DFT results

NbWGe2Si2 (C2/m), at 2.5 GPa
functional: PBEsol
D(E) averaged from about 0.2 eV below to about 0.2 eV above EF: 0.257 states/eV per atom

L10 VRh, +2% uniaxial strain along [100], other dimensions held
functional: TASK
D(E) averaged from about 0.2 eV below to about 0.2 eV above EF: 1.043 states/eV per atom
⟨vF⟩: 4.524 10⁵ m/s

tetragonal WAl2 (I4/mmm)
functional: HSE06
D(E) averaged from about 0.2 eV below to about 0.2 eV above EF: 0.572 states/eV per atom
⟨vF⟩: 4.698 10⁵ m/s

tetragonal CrGa3 (I4/mmm), on the lattice of CrAl3
functional: r2SCAN+rVV10
D(E) averaged from about 0.2 eV below to about 0.2 eV above EF: 0.310 states/eV per atom
spin polarization P close to the Fermi level: -7.95 %
maximum site-projected spin moment: 2.942 μB

cubic HfIr3 (Pm-3m)
functional: TM
D(E) averaged from about 0.2 eV below to about 0.2 eV above EF: 0.676 states/eV per atom
⟨vF⟩: 4.956 10⁵ m/s

rhombohedral TaWZr2C4 (R-3m), on the lattice of VWZr2C4
functional: LDA
D(E) averaged from about 0.2 eV below to about 0.2 eV above EF: 0.292 states/eV per atom

USn2 (Cmmm)
functional: r2SCAN
D(E) averaged from about 0.2 eV below to about 0.2 eV above EF: 1.269 states/eV per atom
spin polarization P close to the Fermi level: 55.69 %
maximum site-projected spin moment: 2.417 μB
experimental value: ordered moment 1.56 μB (for U, 1.5 K, neutron powder diffraction)

HfV2CrN4 (Cmmm), on the lattice of TiV2CrN4
functional: r2SCAN
D(E) averaged from about 0.2 eV below to about 0.2 eV above EF: 0.552 states/eV per atom
spin polarization P close to the Fermi level: 58.60 %
maximum site-projected spin moment: 2.672 μB

tetragonal MgAu4In2 (I4/mmm)
functional: PBEsol
D(E) averaged from about 0.2 eV below to about 0.2 eV above EF: 0.287 states/eV per atom

tetragonal ordered Hf0.5Ti2.5Si2 (P4/m)
functional: WC
D(E) averaged from about 0.2 eV below to about 0.2 eV above EF: 0.801 states/eV per atom

monoclinic TiZrVTe6 (Cm), +0.8% biaxial strain in the (001) plane
functional: r2SCAN+rVV10
D(E) averaged from about 0.2 eV below to about 0.2 eV above EF: 0.363 states/eV per atom
spin polarization P close to the Fermi level: 42.17 %
maximum site-projected spin moment: 1.898 μB
energy difference ΔE with respect to the unstrained lattice: 0.735 meV/atom
average of the two in-plane principal stresses (tension taken as positive): 0.526 GPa

tetragonal Sr2Ti2P2OF2 (I4/mmm)
functional: PBEsol
D(E) averaged from about 0.2 eV below to about 0.2 eV above EF: 0.420 states/eV per atom
arithmetic mean of the Voigt and Reuss shear moduli: 48.38 GPa
VRH Young's modulus: 122.6 GPa
C11: 197.0 GPa
C12: 83.27 GPa
C13: 45.67 GPa

cubic UPdZn4 (F-43m)
functional: mBEEF
D(E) averaged from about 0.2 eV below to about 0.2 eV above EF: 1.199 states/eV per atom
spin polarization P close to the Fermi level: 69.83 %
maximum site-projected spin moment: 2.791 μB

tetragonal V8Cr (I4/mmm)
functional: PBEsol
D(E) averaged from about 0.2 eV below to about 0.2 eV above EF: 1.580 states/eV per atom
arithmetic mean of the Voigt and Reuss shear moduli: 36.80 GPa
VRH Young's modulus: 104.2 GPa
C11: 317.8 GPa
C12: 151.2 GPa
C13: 145.5 GPa

hexagonal V2AlN (P63/mmc), on the lattice of Ti2AlN
functional: AM05
D(E) averaged from about 0.2 eV below to about 0.2 eV above EF: 0.853 states/eV per atom

InNbS3 (P21/m), -0.5% biaxial strain in the (100) plane
functional: r2SCAN+D3(BJ)
D(E) averaged from about 0.2 eV below to about 0.2 eV above EF: 0.199 states/eV per atom
energy difference ΔE with respect to the unstrained lattice: 0.488 meV/atom
average of the two in-plane principal stresses (tension taken as positive): -0.668 GPa

rhombohedral BaMgF2 (R-3m)
functional: PBEsol
D(E) averaged from about 0.2 eV below to about 0.2 eV above EF: 0.131 states/eV per atom

trigonal MoRu (P-3m1)
functional: PBEsol
D(E) averaged from about 0.2 eV below to about 0.2 eV above EF: 1.042 states/eV per atom

trigonal Nb4W2Mo3 (P-3m1)
functional: BEEF-vdW
remark: doubtful
D(E) averaged from about 0.2 eV below to about 0.2 eV above EF: 0.589 states/eV per atom

hexagonal TaCu3 (P63/mmc)
functional: vdW-DF-cx
D(E) averaged from about 0.2 eV below to about 0.2 eV above EF: 0.806 states/eV per atom

hexagonal USi2 (P6/mmm)
functional: PBEsol
remark: doubtful: the cell's symmetry or starting geometry may have kept it from a lower structure
D(E) averaged from about 0.2 eV below to about 0.2 eV above EF: 1.179 states/eV per atom
⟨vF⟩: 3.074 10⁵ m/s

monoclinic Sr4CuAg3Zn2 (Cm)
functional: r2SCAN
D(E) averaged from about 0.2 eV below to about 0.2 eV above EF: 0.469 states/eV per atom

hexagonal Sr2NiCu (P63/mmc)
functional: optB86b-vdW
D(E) averaged from about 0.2 eV below to about 0.2 eV above EF: 0.776 states/eV per atom

orthorhombic TiMoPdSi3 (Amm2), on the lattice of TiMoNiSi3
functional: PBEsol
D(E) averaged from about 0.2 eV below to about 0.2 eV above EF: 0.703 states/eV per atom